Computed values

## 3R-NbS2 [R3m], at 4 GPa
r²SCAN+D3(BJ) results
mean density of states in a window of roughly ±0.2 eV centred on E_F: 0.886 states/eV per atom
mean carrier speed at the Fermi energy: 2.440 10⁵ m/s

## SiC [P3m1, trigonal]
DFT-HSE06 results
calculated electronic band gap: 2.63 eV
experiment: SiC (8H, P63mc): band gap 2.86 eV (indirect, exciton gap)

## NiO [Fm-3m], +1.6% biaxial strain in the (001) plane
DFT (LDA) results
remark: not the ground state; doubtful
V/N: 8.4 Å^3/atom
experiment: unstrained NiO (Fm-3m): volume 9.12 Å³/atom (diffraction)

## PdCeSi [P6_3/mmc, hexagonal]
SevenNet-0 (machine-learned potential) results
lowest optical-branch frequency at the BZ center (negative for an imaginary mode): 44.22 1/cm

## C20H8N2S4 [P2_1, monoclinic], P = 6 GPa
rVV10 results
remark: without LO-TO splitting
highest optical phonon frequency at Γ: 3241 1/cm

## Co4VTi3 [P4/mmm, tetragonal]
DFT-PBEsol results
mean density of states in a window of roughly ±0.2 eV centred on E_F: 1.059 states/eV per atom
spin polarisation near the Fermi level: 34.11 %
largest on-site spin moment: 1.059 Bohr magnetons

## BaSr4Y4 [I4/mmm]
SevenNet-l3i5 (machine-learned potential) results
remark: without LO-TO splitting
highest optical phonon frequency at Γ: 95 1/cm

## AlGaCu2O4 [P-3m1, trigonal]
DFT-PBEsol results
cell length a: 2.912 Å
cell length c: 11.37 Å
theoretical density: 5.726 g/cm^3
mean nearest-neighbour (NN) spacing: 1.875 Å